Calculated properties

* ZrTa2Fe3 in P4/mmm, no spin: PBEsol length of lattice vector a 3.001 Å, unit-cell parameter c 9.595 Å, density 11.93 g/cc, average nearest-neighbour interatomic distance 2.599 Å
* AuNiSb4 in P4/mmm: HSE06 (remark: doubtful: it includes the strain energy of another functional's geometry) E_f 0.0 eV/atom
* Al5RhNb in P4/mmm: WC DOS within ~0.2 eV of EF 0.482 states/eV per atom
* rhombohedral Bi in R-3m, +1% biaxial strain in the (10-10) plane: r2SCAN unit-cell parameter c 12.48 Å, density 9.346 g/cc, average nearest-neighbour interatomic distance 3.067 Å, d_min(Bi–first shell) 3.067 Å, longest Bi–X distance (X = first-shell neighbor) 3.660 Å, strain component in the direction normal to (10-10) -0.789 % [observed: unstrained Bi (native bismuth, R-3m): density = 9.8 g/cm³; unstrained Bi (trigonal, R-3m): a = 4.546, c = 11.862 Å]
* Z phase (CrNbN): MN12-SX theoretical band-gap energy 0.0 eV
* Ni5GeSi in P4/mmm, +2% biaxial strain in the (110) plane, other dimensions held: PBEsol DOS within ~0.2 eV of EF 0.271 states/eV per atom, strain energy 12.49 meV atom⁻¹, ⟨σ∥⟩ (tension positive) 8.391 GPa
* AlGa2B2As5 in P1: HSE06 (remark: doubtful: it includes the strain energy of another functional's geometry) ΔE relative to the Cm ordered structure (42% unlike pairs) -2.422 meV atom⁻¹
* GaRhLa in P-62m: MACE-MPA-0 (machine-learned potential) lowest zone-center optical phonon frequency (negative if imaginary) 72.40 1/cm
* Au2TeS in Cmc2_1: PBEsol density 9.811 g/cc, unit-cell parameter c 8.086 Å, average distance from the Au site to its first coordination shell 2.771 Å
* Cu7Rh in Fm-3m, biaxial ε∥ = -1%, (001) plane: PET-MAD-S 1.6 (machine-learned potential) cell volume per atom 12 Å^3/atom
* NiCuSbS3 in P2_12_12_1, biaxial ε∥ = -1%, (001) plane: PBEsol strain energy 1.124 meV atom⁻¹, ⟨σ∥⟩ (tension positive) -0.965 GPa
* NbMoPt6 in P4/mmm, -1.5% biaxial strain in the (001) plane, other dimensions held: PET-OMat-S (machine-learned potential) strain energy 12.79 meV atom⁻¹, ⟨σ∥⟩ (tension positive) -9.062 GPa
* C5H4N2O2 in P2_1/m, at 2 GPa: r2SCAN+D3(BJ) lowest zone-center optical phonon frequency (negative if imaginary) 58.40 1/cm
* NiO in I4/mmm: PBEsol (remark: not the ground state; doubtful) cell volume per atom 9 Å^3/atom [observed: NiO (Fm-3m): volume = 9.08 Å³/atom (diffraction)]
* PbHg3SSe3 in P3m1, -4.5% biaxial strain in the (0001) plane: PET-MAD-S 1.6+D3(BJ) (machine-learned potential) cell volume per atom 29 Å^3/atom
* Al3Rh4Mg in Cmmm, biaxial ε∥ = +1%, (001) plane: PET-OMAD-S (machine-learned potential) strain energy 2.614 meV atom⁻¹, ⟨σ∥⟩ (tension positive) 3.094 GPa